Computed values

| Formula | Space group | System | measured | Functional | Result |
|---|---|---|---|---|---|
| β-GaAlO3(100) | C2/m | 5.9 Å thick | - | PBE0@PBE | ionization potential 8.57 eV |
| Al2GaB3N3As3 | P-62m | - | - | PBEsol+D3(BJ) | mean electron effective mass 0.26 electron masses |
| silver | R-3m | - | Ag (Fm-3m): volume 16.87 Å³/atom (diffraction) | EAM (force field) | volume 17.2 Å³ per atom |
| ZnCd2Hg3S3Te3 | Cm | (010) surface, 19.5 Å film | - | r2SCAN | ionization potential 5.44 eV |
| Li2FeNiO4 (lithium iron nickel oxide) | I-4m2 | (100) slab, 5.9 Å thick | - | LDA | surface energy 0.83 J/m² |
| Mg2ZnO3 (magnesium zinc oxide) | P-3m1 | (11-20) slab, 6.0 Å thick | - | HSE06 | calculated band gap 2.84 eV |
| In2AlPAs2 | Cm | (010) surface, 4.1 Å film | - | PBE+D3(BJ) | ionization potential 5.32 eV |
| TaSnSe4 (tantalum tin selenide) | P2/m | isolated sheet, 2 layers thick | - | PBE+D3(BJ) | cleavage energy 0.46 J/m² |
| zinc-blende boron phosphide(110) | F-43m | 16.1 Å thick | bulk BP (F-43m): band gap 2.0 eV (298 K) | HSE06@PBE | calculated band gap 1.20 eV |
| BaCdSbF(100) | P4/nmm | 4.6 Å thick | - | PBE | surface energy 0.43 J/m² |
| zinc silicon nitride(11-20) | R3m | 4.6 Å thick | - | PET-OMat-S (machine-learned potential) | surface energy 1.31 J/m² |
| ordered Sn0.5Ge0.5(001) | Pmma | 18.8 Å layer with hydrogen surface passivation | - | rVV10 | calculated band gap 0.00 eV |